Calculated properties

## Rh2ZrO5 [C2/c]
r2SCAN meta-GGA results
E_form: -1.83 eV/atom

## SrInAlO4 [P21/m]
r2SCAN meta-GGA results
E_form: -2.71 eV/atom

## HoMnB4 [Pbam]
r2SCAN meta-GGA results
remark: 4f moments left out
magnetization M: 0.00 μ_B/atom

## LiBiO2 [P4/nmm]
r2SCAN meta-GGA results
atomic volume: 16.8 A^3/atom
experiment: LiBiO2 (Ibam): volume 14.51 Å³/atom (diffraction)

## LaTiSbS6 [Pmc21]
r2SCAN+rVV10 results
theoretical density: 4.14 g cm⁻³
E_compound − E_competing phases: 115 meV per atom
energy of cohesion: 4.59 eV/atom

## NaCr3O8 [P21/c]
r2SCAN+U results
E_form: -1.88 eV/atom

## SrMoFe [Cmcm]
r2SCAN meta-GGA results
magnetization M: 0.00 μ_B/atom

## LaCCl [C2/m]
r2SCAN+rVV10 results
atomic volume: 23.1 A^3/atom